DFT results

SevenNet-l3i5 (machine-learned potential) run on Ga3N2As (R3), at 3 GPa finished: volume = 15 Å³/atom
DFT (r2SCAN) run on CsK₅P₂ (cesium potassium phosphide) (P3m1) finished: volume = 37 Å³/atom
DFT-PBEsol run on AlInB8P6Sb4 (Pm), +2% uniaxial strain along [010] finished: volume = 16 Å³/atom
SevenNet-l3i5+D3(BJ) (machine-learned potential) run on TiSn3S8 (P3m1), -2% uniaxial strain along [1-100] finished: volume = 22 Å³/atom
DFT-PBEsol run on CoGeNi₂Si₄ (Pmm2) finished: volume = 13 Å³/atom
DFT-PBEsol run on Ag3Sn (P63/mmc) finished: volume = 18 Å³/atom [measured: Ag3Sn (Pmmn): volume = 18.49 Å³/atom (diffraction)]
LAK run on BaCaBiBr (barium calcium bismuth bromide) (R3̄m) finished: volume = 41 Å³/atom
DFT (LDA) run on Ag₂SrBaTe₂F₂ (P4mm) finished: volume = 22 Å³/atom